Calculated properties

ε-tantalum(III) nitride (P-62m) / PBEsol / length of lattice vector a 5.186 angstrom / cell parameter along the c axis 2.896 angstrom / mass per unit volume 14.40 g/cm^3 / average nearest-neighbor distance ⟨d_NN⟩ 2.078 angstrom; vs lab value: a = 5.191, c = 2.906 Å (ε, hexagonal), density = 13800 kg/m³ (ε, hexagonal)
TaSiC2 (P3m1), 12% unlike-species pairs, P3m1 ordering / PBE / ΔE_f -0.05 eV atom⁻¹
elemental silicon / PBE / Poisson's ratio (Voigt–Reuss–Hill average) 0.212 / Vickers hardness predicted by an empirical model 9.607 GPa / longitudinal sound velocity v_l (polycrystalline) 8.728 km/s / isotropic aggregate V_S 5.274 km/s / θ_D^el 635.4 K; vs lab value: Poisson's ratio = 0.23 (substrate), microindentation hardness = 11.27 GPa, longitudinal speed of sound = 9 km/s (293 K), transverse speed of sound = 5.41 km/s, Debye temperature = 625 K (approximate value)
Ga2In2Sb3As (Pmm2) / LDA / cell volume per atom 29.3 Å³ per atom
YScNb2O8 (P2), +1.5% biaxial strain in the (001) plane, other dimensions held / PBEsol / harmonic mean of the directional hole effective masses 1.849 m_e / average in-plane normal stress (+ tensile, − compressive) 3.218 GPa
IrHf2TaO8 (Cmm2) / MACE-MPA-0 (machine-learned potential) (remark: without LO-TO splitting) / maximum zone-center phonon frequency (no LO-TO splitting) 733 cm^-1
AgBiO2 (P4mm) / PBEsol / cell volume per atom 14.9 Å³ per atom
tritin tetranitride (I-43d) / PET-MAD-S 1.6 (machine-learned potential) / Vickers hardness predicted by an empirical model 6.722 GPa; vs lab value: Sn3N4 (Fd-3m): Vickers hardness = 11 GPa (load 1 N)
ScSbSeSTe, atomically thin sheet, isotropic in-plane strain of +2% / PBE / harmonic mean of the directional hole effective masses 0.615 m_e / E(ε) − E(0) 6.269 meV atom⁻¹ / average in-plane stress σ_2D (+ tensile, − compressive) 1.775 N/m
cubic lead zirconium oxide, starting symmetry: Pmmm / r2SCAN / ΔE_f -2.73 eV atom⁻¹
Al2InBP4 (P3m1), +0.75% uniaxial deformation along [0001] / r2SCAN / calculated E_g^dir 0.400 eV
GaAlAs2 (P3m1) / PBEsol / cell volume per atom 22.8 Å³ per atom